Computed values

| Formula | Space group | Case | measured | Functional | Result |
|---|---|---|---|---|---|
| La₃Y₃TaNbO₁₄ | P1, no. 1 | (001)-plane biaxial strain: +0.8% | - | GGA-PBEsol | calculated smallest direct gap 3.374 eV |
| VGeO₄ | Cmmm, no. 65 | - | - | GGA-PBEsol | density of states within about 0.2 eV of the Fermi level 0.500 states/eV per atom; spin polarisation near the Fermi level 89.67 %; largest spin moment on one atom 0.948 μB |
| magnesium mercury zinc telluride (MgHgZnTe₃) | P3m1, no. 156 | (0001)-plane biaxial strain: -3% | - | MACE-MPA-0 (machine-learned potential) | volume 32 Å³ per atom |
| Sr5Co2MnO10 | Cm | - | - | PBE+U | lattice constant a 7.541 Å; lattice constant b 7.529 Å; lattice constant c 9.829 Å; β of the conventional cell 112.5 ° |
| ordered Ge₀.₂₅Si₀.₇₅ | P3m1, no. 156 | (0001)-plane biaxial strain: -1.2% | - | GGA-PBE | volume 21 Å³ per atom |
| wurtzite MgO | P63mc | - | MgO (Fm-3m): electronic permittivity = 3.01 (single crystal, two-oscillator Lorentz fit, IR reflectance dispersion analysis), refractive index = 1.737 (polycrystal, at 587.6 nm, hot-pressed) | GGA-PBE | lowest optical phonon at the zone centre (negative if imaginary) 187.1 cm⁻¹; mean electronic relative permittivity 2.982; long-wavelength refractive index (mean over directions) 1.727; birefringence (extraordinary less ordinary index) 0.029 |
| CO₂ | P3₁21, no. 152 | - | CO2 (Pa-3): volume = 14.82 Å³/atom (150 K, diffraction) | GGA-PBE | volume 7 Å³ per atom |
| fcc Pt | - | - | bulk modulus = 278 GPa | EAM (force field) | bulk modulus 281 GPa |